Computed values

compound; symmetry; method; volume [Å³/atom]; observed
In2Ga2PSb3; Amm2; PBEsol; 29.2; -
rhombohedral KRb2Au3Sb2; No. 166; PBE; 34.5; -
tetragonal Ge2SiN4; No. 122; PBE; 11.1; -
orthorhombic Zr4Co2FeNiIn2; No. 38; PET-OMat-S (machine-learned potential); 17.2; -
tetragonal Sr2HfSnO6; No. 87; MACE-MPA-0 (machine-learned potential); 13.8; -
trigonal CdZn5S5O; No. 156; LDA; 18.1; -
rhombohedral Ba2SrPt3Sb3; No. 155; PBEsol; 28.0; -
tetragonal HfSnGe2O8; No. 82; MACE-MPA-0 (machine-learned potential); 10.6; -
hexagonal TaGeC2; No. 186; LDA; 12.8; -
rhombohedral Li2CdSnGe2; No. 160; PBEsol; 20.8; -
rhombohedral GaAlNP; No. 160; PBE; 15.9; -
orthorhombic Si2CSn; No. 31; MACE-MPA-0 (machine-learned potential); 18.3; -
rhombohedral ordered CdS0.5Se0.5; No. 166; PBE; 22.6; -
orthorhombic Pb4SSe2Te; No. 47; LAK; 32.0; -
Ag3Cl2F; I4/mmm; PET-MAD-S 1.6 (machine-learned potential); 19.4; -
rhombohedral ordered Hf0.5Ti0.5H2; No. 166; PET-MAD-S 1.6 (machine-learned potential); 8.0; -
rhombohedral Li2TaNbO6; No. 146; PBEsol; 10.6; -
orthorhombic PdNiSi2; No. 59; PET-OMat-S (machine-learned potential); 13.1; -
cubic Cs4SnPb3I12; No. 229; PET-MAD-S 1.6 (machine-learned potential); 50.4; -
monoclinic In3Se2S; No. 8; PET-OMAD-S+D3(BJ) (machine-learned potential); 26.4; -
triclinic Ta6NbSbN8O8; No. 1; SevenNet-l3i5+D3(BJ) (machine-learned potential); 13.7; -
Fe2P-type Pt2Ge; -; r2SCAN; 15.5; -
TaNbP2; Imm2; PBEsol; 15.5; -
Co2Al5; C2/m; PET-MAD-S 1.6 (machine-learned potential); 13.4; Co2Al5 (P63/mmc): volume 13.67 Å³/atom (diffraction)
rhombohedral Co3NiSi4; No. 146; PBEsol; 10.7; -
Ti2Pt2GeSi; R3m; PET-OMat-S (machine-learned potential); 17.5; -
trigonal ScSbGe2Se5; No. 156; PBE+rVV10L; 24.3; -
orthorhombic Zn2CdS3; No. 36; r2SCAN; 21.3; -
Li2MgAg4Zn; C2/m; PBE; 16.6; -
monoclinic ZrPtS2Se2; No. 6; r2SCAN+D3(BJ); 22.0; -
cubic ordered Al0.875Ga0.125; No. 225; PET-OMat-S (machine-learned potential); 16.7; -
hexagonal Mn3Fe3SbP2; No. 174; PBEsol; 12.3; -